Experiment gives Si3N4 (amorphous) a band gap of 4.8 eV (photoelectron spectroscopy). willemite-II Si3N4 (I-43d) was studied in BLYP, where its calculated energy band gap equals 4.2 eV. orthorhombic FeCoPtNi (Pmmm) (uniaxial [001] strain of -0.8%) was studied in EAM (force field), where its energy relative to the unstrained structure equals 0.162 meV atom⁻¹ and its longitudinal stress in uniaxial tension (+) or compression (−) equals -0.529 GPa. TaNSe (P21/c) was studied in MACE-MPA-0 (machine-learned potential), where its shear modulus (VRH average) equals 61.23 GPa, its aggregate Young's modulus Y (VRH) equals 157.7 GPa, its ν_H equals 0.288, its polycrystalline longitudinal elastic wave velocity v_l equals 4.487 km s⁻¹, its isotropic aggregate V_S equals 2.449 km s⁻¹ and its Debye temperature from elastic constants equals 330.8 K. Measurements on La (Fm-3m) find a Poisson's ratio of 0.28 (fcc, polycrystal, derived from measured elastic moduli). Measurements on La (dhcp, P63/mmc) find a shear modulus of 14.9 GPa. Measurements on La (hcp, P63/mmc) find a Young's modulus of 38.4 GPa. Measurements on La (α, P63/mmc) find a longitudinal speed of sound of 2770 m/s. Within GGA-PBEsol, fcc lanthanum is found to have an average electron speed at the Fermi level of 4.673 10⁵ m/s, a shear modulus (VRH average) of 16.76 GPa, an aggregate Young's modulus Y (VRH) of 42.08 GPa, a ΔE vs. HCP of -35.88 meV atom⁻¹, a ν_H of 0.255 and a polycrystalline longitudinal elastic wave velocity v_l of 2.720 km s⁻¹. Within GFN1-xTB (tight binding), rhombohedral Ga5AlN6 (R3) is found to have an elastic modulus C44 of 41.65 GPa, a ν_H of 0.274, a calculated Vickers hardness (empirical relation) of 7.852 GPa, a polycrystalline longitudinal elastic wave velocity v_l of 5.806 km s⁻¹, an isotropic aggregate V_S of 3.241 km s⁻¹ and a Debye temperature from elastic constants of 458.7 K. Within WC, TiAu (Pmma) (at 9 GPa) is found to have a magnetic moment of 0.2 μ_B/atom. Within PET-OMat-S (machine-learned potential), rhombohedral Be2BVO6 (R3) is found to have a shear modulus (VRH average) of 38.04 GPa, an aggregate Young's modulus Y (VRH) of 92.46 GPa, an elastic modulus C11 of 237.7 GPa, an elastic modulus C12 of 55.99 GPa, an elastic modulus C13 of 6.98 GPa and an elastic modulus C33 of 42.34 GPa. Within GGA-PBEsol, trigonal AgSbOTe (P3m1) is found to have a density of states N(E) averaged over approximately E_F ± 0.4 eV of 0.404 states/eV per atom. Within PET-OMAD-S (machine-learned potential), orthorhombic W2GeSi3 (Amm2) (biaxial ε_∥ = +3%, (100) plane) is found to have an energy relative to the unstrained structure of 36.47 meV atom⁻¹ and a mean in-plane normal stress in the tension-positive convention of 13.20 GPa. Within GGA-PBEsol, MoVP2I2 (P-6m2) (at 0.5 GPa) is found to have a density of states N(E) averaged over approximately E_F ± 0.2 eV of 0.912 states/eV per atom, a DOS spin polarization near E_F of 57.38 % and a highest spin moment of any atom of 1.378 Bohr magnetons. Within GGA-PBEsol, trigonal Ga2BP3 (P3m1) is found to have an orientationally averaged effective hole mass (harmonic average) of 0.240 m_e. Within GGA-PBEsol, rhombohedral CaAl2HfO6 (R32) (pressurized to 6 GPa) is found to have a volumetric strain of -2.854 %. stannite Cu2ZnGeTe4 (pressurized to 4 GPa) was studied in GGA-PBE, where its calculated energy band gap equals 0.0 eV. alpha-cesium tin iodide (Pm-3m) was studied in HSE06 hybrid DFT, where its calculated min. direct gap equals 0.802 eV. Cd2SeTe (P3m1) was studied in GGA-PBE, where its calculated min. direct gap equals 0.198 eV. In experiments on ZrTiO4 (alloy, Pbcn), the band gap is 3.65 eV (diffuse reflectance at room temperature). Within DFT-LDA, orthorhombic ZrTiO4 (zirconium titanate) (Cmmm) is found to have a calculated min. direct gap of 2.203 eV.